First-principles data

When Ga₂Al₃P₃Sb₂ (space group No. 160) is calculated with PET-OMAD-S (machine-learned potential), the atomic volume is 23.4 A^3/atom.

When LiCa2AgCl6 (space group R3) is calculated with HSE06+BSE, the EB of the lowest-lying direct exciton is 1.361 eV and the real part of the complex refractive index at 589 nm with excitonic effects is 1.867.

We ran HISS on ordered Mg₀.₈Zn₀.₂Se (space group No. 160) and found that its frequency of the lowest Γ-point optical mode (negative values denote imaginary frequencies) is 34.87 1/cm.

We ran HSE06+BSE on SrMg₂N₂ (space group No. 164) and found that its real part of the complex refractive index at 589 nm with excitonic effects is 2.723.

We ran GGA-PBEsol on VRu₂Zn (space group No. 123) and found that its bulk elastic modulus is 243 GPa.

We ran r²SCAN on BaKAuF₆ (space group No. 5) (remark: without LO-TO splitting) and found that its highest-frequency Γ mode without LO–TO splitting is 626 1/cm.

We ran GGA-PBEsol on ordered Hf₀.₅Zr₀.₅O₂ (space group No. 7) (+1% biaxial strain parallel to (001), zero out-of-plane strain) and found that its calculated VBM–CBM gap is 3.85 eV.

When RbLiMgS₂ (space group No. 119) is calculated with r²SCAN, the formation energy per atom is -1.59 eV per atom.

We ran r²SCAN on NaRhS2 (space group P-3m1) and found that its formation energy per atom is -0.95 eV per atom.

We ran r²SCAN on ordered Ga₀.₅Al₀.₅N (space group No. 166) (remark: without LO-TO splitting) and found that its highest-frequency Γ mode without LO–TO splitting is 716 1/cm.

When RbCsNa2SeS (space group Imm2) is calculated with GGA-PBEsol, the frequency of the lowest Γ-point optical mode (negative values denote imaginary frequencies) is 44.64 1/cm, the mean clamped-ion dielectric constant is 3.982 and the n_avg (long-wavelength limit, mean over directions) is 1.996.

We ran HSEsol on Ti₃MnFe₂ (space group No. 123) (8 GPa) and found that its atomic volume is 12.0 A^3/atom.

We ran vdW-DF on zinc silicate (space group No. 121) and found that its atomic volume is 13.0 A^3/atom. When Zn2SiO4 (R-3) is measured, the volume is 12.52 Å³/atom (diffraction).

We ran B1WC on bismuth oxysulfide (space group No. 58) (4 GPa) and found that its calculated VBM–CBM gap is 1.56 eV.

When B₂Al₃P₂As₃ (space group No. 160) is calculated with r²SCAN, the ρ_calc is 3.544 g/cc, the average nearest-neighbor distance ⟨dNN⟩ is 2.197 Å, the cell parameter a is 3.700 Å, the lattice parameter c is 46.17 Å and the average nearest-neighbor distance at the 4-coordinate B site is 2.175 Å.

We ran r²SCAN+rVV10 on Mg₂Zn₂SnWO₈ (space group No. 12) and found that its atomic volume is 11.3 A^3/atom.